Computed values

crystal & symmetry & case & functional & remark & result & measured \\
\hline
Pd2IrPtGe4 & Pm & - & optB88-vdW & - & V/N 16.7 Å³ per atom & - \\
AlGaIn2O6 & Cm, No. 8 & - & r2SCAN & doubtful & harmonic mean of the directional hole effective masses 3.476 m_e & - \\
AlInSc4N6 & C2/m, No. 12 & - & r2SCAN & - & V/N 11.1 Å³ per atom & - \\
Ga2PAs & Cmm2 & -2% uniaxial strain along [100] & PBE & - & calculated VBM–CBM gap 1.14 eV & unstrained GaP0.5As0.5 (alloy, F-43m): band gap = 2.05 eV \\
Mo3Co & P4/mmm & - & PET-OMat-S (machine-learned potential) & - & bulk modulus K 230 GPa & - \\
GaInSc2O6 & Cm, No. 8 & - & SevenNet-l3i5 (machine-learned potential) & - & V/N 12.7 Å³ per atom & - \\
TaS2 & Pnnm & on the lattice of RuS2 & revPBE & - & calculated VBM–CBM gap 0.00 eV & - \\
NbTi4N5 & Immm, No. 71 & - & SevenNet-0 (machine-learned potential) & - & V/N 9.9 Å³ per atom & - \\
α-Zn3P2 & P4_2/nmc, No. 137 & under uniaxial strain of +1.6% in the [100] direction, other dimensions fixed & PBE & doubtful: the gap is so narrow that the bands may be inverted & harmonic mean of the directional hole effective masses 0.190 m_e & - \\
AlRuTaTi & P4mm, No. 99 & lattice parameters set to TiTaRuCo values & rSCAN & - & average DOS within approximately ±0.2 eV of the Fermi level 0.944 states/eV per atom; average Fermi velocity 1.958 10⁵ m/s & - \\
Sr2OCl2 & Cmmm & - & PBE & - & calculated VBM–CBM gap 3.48 eV & - \\
wurtzite InAs & P63mc & - & PBEsol & - & V/N 28.3 Å³ per atom & InAs (F-43m): volume = 27.79 Å³/atom (diffraction) \\
OsCa2H6 & Fm-3m, No. 225 & (110) plane strained biaxially by +2%, remaining dimensions unchanged & r2SCAN & - & strain energy 3.489 meV atom⁻¹; average in-plane stress (σxx + σyy)/2 (tensile > 0) 2.832 GPa & - \\
cubic WO3 & - & uniaxial [111] strain of +2.4% & PBE & - & strain energy 4.783 meV atom⁻¹; σ (uniaxial, tension positive) 4.633 GPa & - \\
B2 GaCo & Pm-3m, No. 221 & (110) plane strained biaxially by +3%, remaining dimensions unchanged & WC & - & average DOS within approximately ±0.2 eV of the Fermi level 0.687 states/eV per atom; average Fermi velocity 2.543 10⁵ m/s & - \\
24R-SiC & R3m & +2.4% shear strain between [0001] and [1-100] & LDA & - & harmonic mean of the directional hole effective masses 0.629 m_e; strain energy 3.018 meV atom⁻¹; shear stress 3.934 GPa & unstrained SiC (4H, P63mc): hole mass = 1 m_e (density-of-states) \\
TiCaB4C4 & P4/m, No. 83 & (001) plane strained biaxially by -3%, remaining dimensions unchanged & LAK & - & average DOS within approximately ±0.2 eV of the Fermi level 0.129 states/eV per atom & - \\
GaIn2P2As & Imm2, No. 44 & (001) plane strained biaxially by +1.5%, remaining dimensions unchanged & WC & - & calculated direct gap Eg,dir 0.164 eV & - \\
InTe & P6_3/mmc, No. 194 & - & PET-OMat-S+D3(BJ) (machine-learned potential) & - & V/N 35.4 Å³ per atom & InTe (Fm-3m): volume = 29.22 Å³/atom (diffraction) \\
GeSc2Se2Te2 & Imm2, No. 44 & - & RPBE & - & calculated VBM–CBM gap 0.25 eV & - \\
PbB2CGe & Ima2, No. 46 & - & revPBE & - & calculated VBM–CBM gap 0.00 eV & - \\
Bi2Te2Se & - & two-dimensional crystal & PBE+D3 & doubtful & IP 5.39 eV & - \\
Hg4SSeTe2 & P3m1 & - & PET-OMat-S (machine-learned potential) & - & elastic constant C44 11.81 GPa; Voigt-Reuss-Hill Poisson ratio ν_VRH 0.343; longitudinal wave speed cL in a polycrystal 2.734 km s⁻¹; polycrystalline transverse sound velocity 1.337 km s⁻¹; Debye temperature from elastic constants 139.5 K & - \\
CoNiCu & P3m1 & - & PET-OMat-S (machine-learned potential) & - & elastic constant C44 62.77 GPa; Voigt-Reuss-Hill Poisson ratio ν_VRH 0.313; longitudinal wave speed cL in a polycrystal 5.551 km s⁻¹; polycrystalline transverse sound velocity 2.895 km s⁻¹; Debye temperature from elastic constants 432.0 K & - \\
ZnNi2Mn & Pmmm, No. 47 & shear strain of +4.5% between the [010] and [100] directions & PBE & - & avg. NN distance rNN 2.479 Å; smallest first-neighbour distance of manganese 2.477 Å; maximum first-shell bond length around manganese 3.193 Å & - \\
CdSnAl4O8 & C2/m & - & SevenNet-l3i5 (machine-learned potential) & - & shear modulus (VRH average) 55.47 GPa; polycrystalline Young's modulus (Hill) 149.8 GPa; Voigt-Reuss-Hill Poisson ratio ν_VRH 0.350; longitudinal wave speed cL in a polycrystal 7.063 km s⁻¹; polycrystalline transverse sound velocity 3.393 km s⁻¹; Debye temperature from elastic constants 503.2 K & - \\
CsRbF2 & P4/mmm & - & PBE & - & softest optical mode frequency at q = 0 (negative if unstable) 49.08 1/cm; average ε∞ 2.180 & - \\
rutile GeO2 & P4_2/mnm, No. 136 & - & HSEsol & - & calculated direct gap Eg,dir 3.843 eV & band gap = 4.68 eV (rutile) \\
AlGaAsSb & P3m1, No. 156 & uniaxial [0001] strain of +1.6% & WC & - & calculated VBM–CBM gap 0.00 eV & - \\
beta-PbCsI3 & - & ε_biax = -1% in the (001) plane & PBE & - & harmonic mean of the directional hole effective masses 0.243 m_e; strain energy 0.907 meV atom⁻¹; average in-plane stress (σxx + σyy)/2 (tensile > 0) -0.283 GPa & - \\
InNa3F6 & Fm-3m, No. 225 & - & PBEsol & - & conduction-band effective mass 0.57 m_e & - \\
MoSnS2Se2 & Cm, No. 8 & - & MACE-MPA-0 (machine-learned potential) & doubtful: it includes the strain energy of another functional's geometry & formation enthalpy -0.34 eV per atom & - \\